Calculated properties

Task: estimate the r2SCAN result for a hexagonal TaSi₂(101̄2) slab.
Answer: surface energy σ 2.27 J m⁻²

Q: What does r2SCAN give for Ti₄ZnB₄ (Immm, orthorhombic)?
A: The density is 5.10 g/cm3, the formation energy ΔE_cp relative to the most competing phases is 7 meV/atom, the cohesion energy is 5.82 eV atom⁻¹ and the DOS at the Fermi level is 0.33 per eV per atom.

Q: What does r²SCAN, from the Fermi surface give for Li₂BaIr (Cmcm, orthorhombic)?
A: The mean plasma energy ħω_p from r²SCAN is 3.49 eV.

Task: estimate the HSE06 result for KBaInH₆ (F4̄3m, cubic).
Answer: magnetization M 0.00 μB/atom

Task: estimate the r²SCAN+rVV10 result for ZnIn₂SeS₃ (P2/m, monoclinic).
Answer: calculated VBM–CBM gap 1.64 eV

Task: estimate the r2SCAN result for Hf₃Be₃C₅ (R3m, rhombohedral).
Answer: E_f -0.36 eV atom⁻¹

Q: What does HSE06 give for AgGa₃SbAsS₂ (Pmc2₁, orthorhombic)?
A: The calculated VBM–CBM gap is 0.62 eV.

Task: estimate the r²SCANh result for ZnAlON (P41212).
Answer: magnetization M 0.00 μB/atom

Q: What does r2SCAN give for Ca₂InO(OH)₃ (P3m1, trigonal)?
A: The average volume per atom is 14.0 Å³ per atom.

Q: What does isotropic Eliashberg theory in r²SCAN give for Ti₃Nb₉AlSb₃ (R3, rhombohedral)?
A: The isotropic Eliashberg T_c (r2SCAN) is 16.3 K.

Q: What does r²SCAN+rVV10, for its lowest face give for KTe2 (Pmma)?
A: The surface energy γ is 0.27 J m⁻² and the surface ionization energy is 4.22 eV.

Q: What does strained cells' levels (r²SCAN, without spin-orbit coupling) give for rhombohedral GeSe (R3m, rhombohedral) (temperature: 300, bands: hse06, carriers: holes, doping: 19)?
A: The valence-band deformation potential is 4.4 eV.

Q: What does HSE06 give for ZnGaSbTe (R3m)?
A: The calculated VBM–CBM gap is 1.17 eV.

Q: What does r²SCAN+U+rVV10 give for CuScO₃ (Pnma, orthorhombic)?
A: The density is 5.35 g/cm3 and the formation energy ΔE_cp relative to the most competing phases is 89 meV/atom.

Q: What does HSE06 give for Bi₅Pd₂Ge₃Sb₅O₃₀ (P312, trigonal)?
A: The calculated VBM–CBM gap is 2.49 eV.

Q: What does r2SCAN give for a WO₃(101̄0) slab (P6, hexagonal)?
A: The surface energy σ is 0.50 J m⁻².

Task: estimate the HSE06 result for 4H-GaN (P6₃mc, hexagonal).
Answer: lattice thermal conductivity along the most conductive direction at 300 K from the Boltzmann transport equation with HSE06 186.42 W/(m K) and relative increase in HSE06 κ_ph at T = 300 K with all elements monoisotopic 37.9 %

Q: What does r²SCAN+U give for perovskite YTiO3 (Pnma)?
A: The modulus of rigidity (G) is 76 GPa and the Young modulus is 202 GPa.

Task: estimate the r2SCAN result for a KGa₃Al₂SnP₆(011̄9) slab (P3m1, trigonal) (remark: may be polar).
Answer: surface energy σ 0.86 J m⁻²

Q: What does PBE0 give for CaSi₄(CN₂)₃N₄ (P2, monoclinic) (remark: without LO-TO splitting)?
A: The highest optical phonon frequency at Γ is 2473 1/cm.

When BiI (C2/m) is measured, the band gap is 0.14 eV (ARPES on cleaved).
Task: estimate the r²SCAN+rVV10 result for β-BiI.
Answer: calculated VBM–CBM gap 0.86 eV

Task: estimate the r2SCAN result for Sr₈Ni₇H₂₄ (I4/mmm, tetragonal).
Answer: width of the transparency window above the lowest plasmon 0.00 eV, spectral width of the hyperbolic region 0.00 eV, chroma 17, lightness index L* 44, a* value 16 and yellowness (b*) -6

Task: estimate the Boltzmann equation in r²SCAN+rVV10 result for CaPb₄Te₅ (I4/m, tetragonal) (temperature: 300).
Answer: average lattice thermal conductivity at 300 K from the Boltzmann transport equation with r2SCAN 1.43 W/(m K), r2SCAN BTE phonon thermal conductivity κ_ph in the direction of poorest heat conduction at 300 K 1.30 W/(m K), κ_L anisotropy (max/min) at 300 K from the r²SCAN phonon BTE 1.30, mean relative phonon linewidth at 300 K (BTE, r2SCAN) 4.04 % and relative coherence contribution to the lattice thermal conductivity at 300 K (BTE, r2SCAN) 13.29 %

Q: What does r2SCAN give for BiWO₂ (P2/c, monoclinic) (remark: the magnetic order is undecided)?
A: The magnetization M is 0.00 μB/atom.

Q: What does r²SCAN+U give for FeTi₆SbO₁₆ (C2/m, monoclinic)?
A: The maximum on-site magnetic moment is 4.02 μ_B, the magnetisation μ_0M is 0.00 T and the energy by which FM order is favored over the best competing order is -2 meV per magnetic atom.

Q: What does the Bethe-Salpeter equation for an X-ray absorption spectrum (on r²SCAN's bands) give for CO₂-I?
A: The O K-edge XANES first-peak cross section (BSE) is 6.24 Mb.

Task: estimate the B3LYP, of the electrons alone, at long wavelengths result for NaLiAlBTe₄ (I4̄, tetragonal).
Answer: birefringence Δn 0.027 and optical refractive index 2.406

Task: estimate the r²SCAN+rVV10 result for Sr₂ZnAs₂ (Ibam, orthorhombic) (temperature: 300).
Answer: max. principal κ_L (300 K, BTE, r2SCAN) 2.49 W/(m K), average LTC at 300 K excluding isotope scattering, from r2SCAN Boltzmann transport calculations 2.21 W/(m K), 4-phonon to total scattering rate ratio for heat-carrying modes (phonon BTE, r2SCAN, 300 K) 6.4 %, Λ at κ_cum/κ_L = 0.5 (r2SCAN phonon BTE, 300 K) 20.2 nm, κ_ph,a (300 K, r2SCAN BTE) 2.18 W/(m K) and κ_L along b at 300 K (r2SCAN, phonon BTE) 1.95 W/(m K)

Q: What does HSE06 give for Li₂Sn₂S₃ (C2/m, monoclinic)?
A: The calculated minimum direct band gap is 1.05 eV.

Q: What does r2SCAN give for CaLa(O₂)₂F (Cm, monoclinic)?
A: The average volume per atom is 13.2 Å³ per atom.

Task: estimate the r²SCAN+rVV10 result for the (010) surface of Ga2Te5 (Pnnm).
Answer: valence band maximum below the vacuum level 5.11 eV

Task: estimate the Boltzmann equation in PET-MAD, on a structure that the potential relaxed and DFT didn't result for Mg₂BeTeSe₂ (Imm2, orthorhombic) (temperature: 300).
Answer: coherence (tunnelling) conductivity normalised to total κ_L at 300 K (BTE, MLIP force constants) 0.34 %, Γ_4ph/Γ_total of heat-carrying modes (300 K, BTE, ML potential) 10.4 %, phonon mean free path at 50% cumulative lattice thermal conductivity at 300 K (BTE, machine-learning potential) 128.0 nm, a-axis lattice thermal conductivity at 300 K (BTE, machine-learned potential) 22.24 W/(m K), lattice contribution to the thermal conductivity along b at 300 K (Boltzmann transport, ML interatomic potential) 17.28 W/(m K) and lattice thermal conductivity along the c axis at 300 K (BTE, MLIP) 17.18 W/(m K)